Crystal  Space group  Case  Theory  Remark  Result  experiment
YAl3B2N6  Cm, No. 8  -  GGA-PBEsol  -  E_f -0.92 eV/atom  -
LaRu2Si2  I4/mmm  -  GGA-PBEsol  -  DOS within ~0.2 eV of EF 0.440 states/eV per atom  -
Cs2CdPbH6  Fm-3m, No. 225  -  GGA-PBEsol  -  DOS within ~0.2 eV of EF 0.107 states/eV per atom; polycrystalline shear modulus in the Voigt-Reuss-Hill approximation 20.80 GPa; modulus of elasticity (Hill average) 51.35 GPa; c11 56.49 GPa; c12 20.13 GPa; c44 22.75 GPa  -
ordered CaZr0.5Hf0.5O3  Fm-3m, No. 225  constrained to the Sr2ZrHfO6 lattice  PBE+rVV10L  -  harmonic average of the effective mass of holes over crystal directions 1.292 m₀  -
ordered Si0.5Ge0.5  P-6m2, No. 187  -1.6% uniaxial deformation along [11-20]  Tersoff (force field)  without LO-TO splitting  maximum zone-center phonon frequency (no LO-TO splitting) 518 cm^-1  Si0.5Ge0.5 (diamond-type random alloy, Fd-3m): highest zone-centre phonon 490 cm⁻¹ (film, 300 K, Raman scattering)
Au4GaPb  R3, No. 146  at a pressure of 3 GPa  GGA-PBEsol  -  DOS within ~0.2 eV of EF 0.346 states/eV per atom  -
Mo3ReS8  Imm2, No. 44  +1.5% uniaxial deformation along [100]  GFN1-xTB (tight binding)  doubtful: it relaxed to a cell whose proportions differ from the given one's by over 8%  volume per atom 17.9 Å^3/atom  -
tetragonal strontium tin oxide  -  -  GGA-PBE  -  volume per atom 13.7 Å^3/atom  SrSnO3 (Pnma): volume 13.07 Å³/atom (diffraction)
Zr2W2C3  R3m, No. 160  biaxial ε∥ = +1%, (0001) plane  LDA  -  DOS within ~0.2 eV of EF 0.471 states/eV per atom  -
V4Au2Sn2Si5  C2/m, No. 12  -  GGA-PBE  -  magnetic moment per atom 0.01 μ_B/atom  -
xifengite (Fe5Si3)  -  -  GGA-PBE  -  DOS within ~0.4 eV of EF 0.858 states/eV per atom; spin polarization around the Fermi energy -43.62 %; maximum atom-resolved spin moment 1.810 μB  ordered moment 1.55 μB (D8_8 (Mn5Si3 type), for Fe, 0 K, 6g site)
Hg3AsBi  Cmme, No. 67  constrained to the Cd3AsBi lattice  GGA-PBE  -  DOS within ~0.2 eV of EF 0.506 states/eV per atom  -
Fe4Ni  Fmmm, No. 69  -  EAM (force field)  without LO-TO splitting  maximum zone-center phonon frequency (no LO-TO splitting) 301 cm^-1  -
A15 trichromium silicide  -  biaxial ε∥ = +2%, (110) plane  r²SCAN  -  DOS within ~0.2 eV of EF 0.675 states/eV per atom; strain energy 14.69 meV atom⁻¹; direction-averaged in-plane stress σip (positive for tension) 10.10 GPa  -
HfZrO4  Pc  -  GW (G0W0@PBE)  -  computed band gap Eg 5.35 eV  -
Co2RuPd2Si5  P4mm, No. 99  -  LDA  -  DOS within ~0.2 eV of EF 0.518 states/eV per atom  -
ZnCr2Te4  Fd-3m, No. 227  -  PET-OMat-S (machine-learned potential)  -  E_f -0.30 eV/atom  -
vanadyl molybdate  -  sheet, uniaxial strain of -1% in the sheet plane, transverse to the shortest primitive vector  SevenNet-l3i5 (machine-learned potential)  -  strain energy -0.155 meV atom⁻¹; in-plane uniaxial stress (+ tensile, − compressive) 0.084 N/m  -
MoSeTe  P63mc, No. 186  -  r2SCAN+D3(BJ)  -  a 3.418 Å; lattice constant c 13.50 Å; calculated density 7.358 g/cm^3; average nearest-neighbor distance 2.597 Å  -
PtNiGeSi  Pm  +1.5% biaxial strain in the (001) plane  GGA-PBE  -  a 5.561 Å; lattice parameter b 3.605 Å; lattice constant c 5.906 Å; calculated density 9.944 g/cm^3; average nearest-neighbor distance 2.390 Å; d_min(Pt–first shell) 2.449 Å  -
CsReS4  I41/amd  -  GGA-PBEsol  -  conduction-band effective mass 0.93 m₀  -
PbSi7  R3m, No. 160  -  r²SCAN  -  E_f 0.18 eV/atom  -
Pt4Ge3  C2/m, No. 12  -  PW91  -  DOS within ~0.2 eV of EF 0.389 states/eV per atom  -
InAl5P6  P3m1, No. 156  -  r²SCAN  -  harmonic average of the effective mass of holes over crystal directions 0.413 m₀  -
ZrPtSi4  Amm2, No. 38  -  GGA-PBE  -  DOS within ~0.2 eV of EF 0.465 states/eV per atom  -
dipotassium triselenide  Cmc21, No. 36  -  r²SCAN  -  lowest zone-center optical phonon frequency (negative if imaginary) 49.88 cm^-1  -
PbSnSSe  R3m  -  GGA-PBEsol  -  a 4.182 Å; lattice constant c 20.48 Å; calculated density 7.016 g/cm^3; average nearest-neighbor distance 2.921 Å; d_min(Pb–first shell) 2.954 Å; d_max from Pb to its first coordination shell 3.030 Å  -
MgZn5S4Te2  P3m1, No. 156  biaxial ε∥ = +4.5%, (0001) plane  PET-OMAD-S (machine-learned potential)  -  strain energy 29.57 meV atom⁻¹; direction-averaged in-plane stress σip (positive for tension) 4.345 GPa  -
Mg2TiSiO6  R-3, No. 148  R-3-type order, 0% pairs of dissimilar atoms  r²SCAN  -  calculated density 3.861 g/cm^3; average nearest-neighbor distance 1.859 Å; a 4.886 Å; lattice constant c 27.53 Å  -
LuTl3  Pm-3m, No. 221  -  rSCAN  doubtful  DOS within ~0.2 eV of EF 0.433 states/eV per atom  -
rhombohedral Sb  R-3m  -2% biaxial strain in the (0001) plane  SevenNet-0 (machine-learned potential)  without LO-TO splitting  maximum zone-center phonon frequency (no LO-TO splitting) 144 cm^-1  unstrained Sb (R-3m): highest zone-centre phonon 155.8 cm⁻¹ (single crystal, 7 K, femtosecond pump-probe reflectivity)
V  Im-3m  -  MACE-MPA-0 (machine-learned potential)  -  B0 185 GPa  bulk modulus 158 GPa